Calculations on IrS₄Ta (No. 31) (under biaxial strain of +0.8% in the (001) plane) with HSE06@PBE (remark: doubtful: the step to a band edge, which was taken from another method's bands, may not hold here) yield a theoretical smallest direct gap of 1.161 eV.
With DFT-LDA, we obtain for NaCl-type potassium fluoride a longitudinal speed of sound in a polycrystal of 5.068 km/s, a transverse speed of sound in a polycrystal of 2.749 km/s and an elastic Debye temperature of 353.8 K. Experiment gives KF (Fm-3m) a longitudinal speed of sound of 4.63 km/s (rock salt, polycrystal), a transverse speed of sound of 2.549 km/s (rock salt, 300 K, Hill average of single-crystal constants, ultrasonic pulse) and a Debye temperature of 336 K (calorimetric, low-temperature limit).
Calculations on BaSb2 (C2/m) with DFT-LDA (remark: doubtful: it includes the strain energy of another functional's geometry) yield an energy relative to the P21/m structure of 72.81 meV/atom.
With GGA-PBE, we obtain for calcium cyanamide (CaCN₂) (No. 166) a hole mass (harmonic mean over directions) of 0.874 m_e.
Calculations on hexagonal BaVSe3 (P63/mmc) (+1.5% biaxial strain in the (0001) plane) with MACE-MPA-0 (machine-learned potential) yield a volume of 25.5 Å³/atom. Experimentally, unstrained BaVSe3 (P63/mmc) has a volume of 24.87 Å³/atom (diffraction).
With MACE-MPA-0 (machine-learned potential), we obtain for Co₂NiRu (No. 160) an elastic constant C44 of 107.7 GPa, a Poisson's ratio (Hill average) of 0.275, a longitudinal speed of sound in a polycrystal of 6.285 km/s, a transverse speed of sound in a polycrystal of 3.501 km/s and an elastic Debye temperature of 508.2 K.
Calculations on CuAu-ordered AsGa₂P (under biaxial strain of -3% in the (001) plane) with PW91 yield a hole mass (harmonic mean over directions) of 0.133 m_e, an energy relative to the unstrained cell of 16.15 meV/atom and a mean in-plane stress, positive in tension of -4.033 GPa.
With GGA-PBEsol, we obtain for MAX-phase GaNV₂ (-2% uniaxial strain parallel to [0001]) a volume of 11.4 Å³/atom.
Calculations on CdMgO₄Zn₂ (No. 44) with revPBE (remark: doubtful: it includes the strain energy of another functional's geometry) yield an energy relative to the P4/mmm order of -5.061 meV/atom.
Calculations on C₃CrNbTa (No. 44) with GGA-PBEsol yield a net moment of 0.33 μB/atom.
Calculations on Al₂AsSb (No. 156) (+2% uniaxial strain parallel to [0001]) with r2SCAN meta-GGA yield a mean electron mass of 0.11 m_e.
Calculations on TaNb3Si2C6 (P3m1) with PET-OMAD-S (machine-learned potential) yield a bulk modulus of 202 GPa.
Calculations on CaCd₂O₄Zn (No. 156) with GGA-PBEsol yield an energy of formation of -1.56 eV/atom.
Calculations on Cd₈S₃Te₅ (No. 156) with GGA-PBE (remark: doubtful: the gap is so narrow that the bands may be crossed or inverted) yield a theoretical band gap of 0.13 eV.
With GGA-PBE, we obtain for Li₄O₆TaY (No. 5) (+2.4% uniaxial strain parallel to [100]) a hole mass (harmonic mean over directions) of 1.663 m_e.
With GGA-PBEsol, we obtain for NaO3F (P213) (remark: without LO-TO splitting) a top optical phonon of 1094 cm-1.
With PBE+U, we obtain for MgEu2Ru2 (P4/mbm) a volume of 24.1 Å³/atom.
With rVV10, we obtain for Mo₃SeTe₇W (No. 156) (biaxially strained by +1.5% in the (0001) plane, cell otherwise fixed) a mean electron mass of 0.51 m_e.
With GGA-PBEsol, we obtain for PbHgSSe (P3m1) (on the lattice of CdHgSSe) a mean distance to the nearest neighbour of 2.633 Å and a mean distance from the Pb site to its 4 nearest neighbours of 2.864 Å.
With MACE-MPA-0 (machine-learned potential), we obtain for Co₃Mn₃S₈ (No. 166) a volume of 15.3 Å³/atom.
Calculations on rock-salt niobium carbide (No. 225) (under biaxial strain of -1.6% in the (001) plane) with GGA-PBEsol yield a volume of 10.7 Å³/atom. As measured, unstrained NbC (Fm-3m) has a volume of 11.16 Å³/atom (diffraction).
Calculations on MoSe₄W (No. 187) (under biaxial strain of -2% in the (0001) plane) with rev-vdW-DF2 yield a volume of 19.9 Å³/atom.
With r2SCAN meta-GGA, we obtain for C₄Hf₂WZr (No. 12) (under biaxial strain of -0.5% in the (100) plane) a volume of 11.8 Å³/atom.
With GGA-PBEsol, we obtain for In₃O₆Sc (No. 8) a volume of 13.1 Å³/atom.
Calculations on B₄N₅Sc (No. 160) with WC (remark: doubtful: it includes the strain energy of another functional's geometry) yield an energy of formation of -1.25 eV/atom.
With GGA-PBEsol, we obtain for Al₂GaN₃ (No. 156) a theoretical band gap of 2.95 eV. Measurements on Al2GaN3 (alloy, P63mc) find a band gap of 4.87 eV (film, optical transmittance and reflectance).
With Stillinger-Weber (force field), we obtain for Cd₅SSe₇Zn₃ (No. 160) a volume of 25.4 Å³/atom.
Calculations on SbVS4 (P-6m2) with DFT-LDA yield a density of states within about 0.2 eV of the Fermi level of 0.631 states/eV per atom, a spin polarisation near the Fermi level of -26.86 % and a largest spin moment on one atom of 0.725 μB.
Calculations on β-Ga2O3 (C2/m) (+4.5% biaxial strain in the (001) plane, other dimensions held) with GFN1-xTB (tight binding) yield an energy relative to the unstrained cell of 36.83 meV/atom and a mean in-plane stress, positive in tension of 10.68 GPa.
Calculations on magnesium aluminate (MgAl₂O₄) (No. 160) with rigid-ion Morse (force field) yield a volume of 9.3 Å³/atom. As measured, MgAl2O4 (Fd-3m) has a volume of 9.42 Å³/atom (diffraction).
With PBEsol+D3, we obtain for rubidium hexafluorostannate (Rb₂SnF₆) (No. 225) a volume of 17.9 Å³/atom.
With DFT-LDA, we obtain for LaScTe₃ (No. 156) a mean electron mass of 1.77 m_e.